First-principles data

r²SCAN+rVV10 gives sulfur-site phosphorus (site 2 of 6) in Mo3 S6 Se2 Sn1 (P3m1) (1 in 18) a lattice constant a of 3.321 Å, a lattice constant c of 24.60 Å, a mean distance from the doped site to its 3 nearest neighbours of 2.436 Å and a change in volume per atom of -0.877 %.
r2SCAN predicts that platinum-site gold in Hf2 Ni1 Pt1 Si2 (R3m) (1 in 4) has a lattice constant a of 4.191 Å, a lattice constant c of 20.58 Å, a mean distance from the doped site to its 8 nearest neighbours of 2.649 Å and a change in volume per atom of 0.513 %.
r2SCAN gives Cu3 La2 Sn4 Zn1 (P-4m2) a lattice constant a of 4.474 Å, a lattice constant c of 10.91 Å, a density of 7.673 g/cm³, a mean distance to the nearest neighbour of 2.761 Å and a mean distance from Zn to its 4 nearest neighbours of 2.673 Å.
r²SCAN+D3(BJ) gives Hf1 Se8 Sn1 Ta2 (P2/m) a lattice constant a of 8.921 Å, a lattice constant b of 3.648 Å, a lattice constant c of 9.109 Å, a density of 7.252 g/cm³, a mean distance to the nearest neighbour of 2.595 Å and a β of the conventional cell of 94.22 °.
r2SCAN gives phosphorus-site selenium (next to 3 Ga and 1 In) in As5 Ga4 In4 P3 (P3m1) (1 in 9) a lattice constant a of 4.120 Å, a lattice constant c of 27.06 Å, a mean distance from the doped site to its 4 nearest neighbours of 2.684 Å and a change in volume per atom of 1.147 %.
r²SCAN+rVV10 predicts that C1 Hg1 N2 (P21/c) has a lattice constant a of 5.481 Å, a lattice constant b of 6.994 Å and a lattice constant c of 6.723 Å. In the lab, C1 Hg1 N2 (P21/c) shows a = 5.552 Å (diffraction by Liu et al., on the paper's own axes).
r2SCAN predicts that B substituting for Be in Be3ZnTe4 (P-43m) (8.33% B) has a lattice constant a of 5.768 Å, a mean distance from the doped site to its 4 nearest neighbours of 2.431 Å and a change in volume per atom of -0.404 %.
r2SCAN gives tin-site sodium in rutile SnO2 (6.25% Na) a lattice constant a of 4.797 Å, a lattice constant c of 3.203 Å, a mean distance from the doped site to its 6 nearest neighbours of 2.213 Å and a change in volume per atom of 1.650 %.
r2SCAN gives Al2 Co1 Cu1 (Fm-3m) a lattice constant a of 5.778 Å.
r2SCAN gives platinum-site nickel (next to 4 Mo and 8 Pt) in Mo1 Pt3 (Pmmm) (16.7% Ni) a lattice constant a of 2.741 Å, a lattice constant b of 3.926 Å, a lattice constant c of 5.457 Å, a mean distance from the doped site to its 12 nearest neighbours of 2.728 Å and a change in volume per atom of -3.289 %.
r2SCAN predicts that sulfur-site nitrogen (site 2 of 3) in a sheet of Hf1 Pt2 S3 Se3 (1 in 9) has a lattice constant a of 3.627 Å, a lattice constant b of 18.19 Å, a height between the outermost atoms of 3.294 Å, a mean distance from the doped site to its 3 nearest neighbours of 2.103 Å and a change in area per atom of -1.360 %.
r2SCAN predicts that germanium-site gallium in Ge1 La1 Mn1 (P4/nmm) (1 in 8) has a lattice constant a of 4.390 Å, a lattice constant c of 7.197 Å, a mean distance from the doped site to its 4 nearest neighbours of 2.639 Å and a change in volume per atom of 0.247 %.
r2SCAN predicts that Ag6 Ca1 Y2 (P6/mmm) has a lattice constant a of 8.197 Å, a lattice constant c of 3.440 Å, a density of 7.176 g/cm³, a mean distance to the nearest neighbour of 2.888 Å and a shortest distance between two atoms of 2.718 Å.
r2SCAN predicts that indium-site lead in In1 La3 Ru1 (R3c) (1 in 6) has a lattice constant a of 8.205 Å, a lattice constant c of 15.72 Å, a mean distance from the doped site to its nearest neighbour of 3.188 Å and a change in volume per atom of 0.238 %.
r2SCAN gives Au5Ag (Amm2) a lattice constant a of 4.810 Å, a lattice constant b of 2.914 Å and a lattice constant c of 15.01 Å.
r2SCAN gives nitrogen-site carbon in N1 O3 Y3 (R-3m) (1 in 4) a lattice constant a of 6.798 Å, a lattice constant c of 16.65 Å, a mean distance from the doped site to its 4 nearest neighbours of 2.371 Å and a change in volume per atom of 0.881 %.
r2SCAN predicts that Ge substituting for P in Al2PAs (C2/m) (1 in 12) has a lattice constant a of 13.23 Å, a lattice constant b of 3.690 Å, a lattice constant c of 6.397 Å, a mean distance from the doped site to its 6 nearest neighbours of 2.610 Å and a change in volume per atom of 0.715 %.
r2SCAN predicts that zinc-site gold in In2 Ti1 Zn1 (P4/mmm) (1 in 8) has a lattice constant a of 4.252 Å, a lattice constant c of 4.119 Å, a mean distance from the doped site to its 12 nearest neighbours of 2.991 Å and a change in volume per atom of 0.402 %.
r²SCAN+D3(BJ) predicts that silicon-site aluminum (site 4 of 5) in C6 Ge1 Si5 (Cm) (10% Al) has a lattice constant a of 10.92 Å, a lattice constant b of 3.063 Å, a lattice constant c of 9.663 Å, a mean distance from the doped site to its 4 nearest neighbours of 1.965 Å and a change in volume per atom of 1.317 %.
r2SCAN gives Sc substituting for Ge in Ti5Ge3 (P63/mcm) (1 in 12) a lattice constant a of 7.589 Å, a lattice constant c of 5.212 Å, a mean distance from the doped site to its 11 nearest neighbours of 2.815 Å and a change in volume per atom of 1.656 %.
r2SCAN gives cubic perovskite BaMoO3 a lattice constant a of 4.042 Å, a density of 7.074 g/cm³, a mean distance to the nearest neighbour of 2.188 Å and a mean distance from Mo to its 6 nearest neighbours of 2.021 Å. As measured, it has a = 4.04 Å (perovskite type) and a density of 7.079 g/cm³ (perovskite type, X-ray cell volume).
r2SCAN predicts that Li substituting for Pd in pyrite-type PdN2 (Pa-3) (1 in 16) has a lattice constant a of 5.038 Å, a mean distance from the doped site to its 6 nearest neighbours of 2.256 Å and a change in volume per atom of 1.361 %.
r2SCAN predicts that As2 Mo1 Sc6 (P-62m) has a lattice constant a of 7.310 Å, a lattice constant c of 4.016 Å, a density of 4.606 g/cm³, a mean distance to the nearest neighbour of 2.819 Å and a shortest distance between two atoms of 2.697 Å.
r2SCAN predicts that tin-site silver in Ba2 Ca1 Se4 Sn1 (P2/m) (1 in 4) has a lattice constant a of 7.669 Å, a lattice constant b of 4.502 Å, a lattice constant c of 7.785 Å, a mean distance from the doped site to its 6 nearest neighbours of 3.181 Å and a change in volume per atom of -0.102 %.
r2SCAN gives S7 Se1 Sn2 W2 (Cm) a lattice constant a of 12.92 Å, a lattice constant b of 6.877 Å and a lattice constant c of 7.581 Å.
r2SCAN gives As4 Ga4 In1 N1 (Cm) a lattice constant a of 12.87 Å, a lattice constant b of 3.915 Å and a lattice constant c of 9.615 Å.
r2SCAN predicts that Pt1 Se1 (P42/m) has a lattice constant a of 6.761 Å and a lattice constant c of 6.952 Å.
r²SCAN+D3(BJ) gives tungsten-site vanadium (site 2 of 2) in Mo1 S3 Se1 W1 (P-6m2) (1 in 6) a lattice constant a of 3.201 Å, a lattice constant c of 24.89 Å, a mean distance from the doped site to its 6 nearest neighbours of 2.362 Å and a change in volume per atom of -0.678 %.
PBEsol predicts that Eu substituting for Y in perovskite YTiO3 (Pnma) (1 in 8) has a lattice constant a of 5.624 Å, a lattice constant b of 7.608 Å, a lattice constant c of 5.289 Å, a mean distance from the doped site to its 8 nearest neighbours of 2.529 Å and a change in volume per atom of 0.461 %.
PBEsol predicts that Mg2ZnO3 (C2/c) has a lattice constant a of 5.184 Å, a lattice constant b of 8.968 Å, a lattice constant c of 5.191 Å, a density of 4.734 g/cm³, a mean distance to the nearest neighbour of 2.100 Å and a β of the conventional cell of 109.6 °.
r2SCAN gives aluminum-site cadmium (site 1 of 2) in Al3 N7 Sc4 (C2/m) (1 in 9) a lattice constant a of 13.57 Å, a lattice constant b of 3.070 Å, a lattice constant c of 7.496 Å, a mean distance from the doped site to its 6 nearest neighbours of 2.291 Å and a change in volume per atom of 2.152 %.
HSE06 gives Se substituting for Ga in hexagonal YGaO3 (P63cm) (1 in 6) a lattice constant a of 6.152 Å, a lattice constant c of 11.55 Å, a mean distance from the doped site to its 5 nearest neighbours of 2.206 Å and a change in volume per atom of 3.107 %.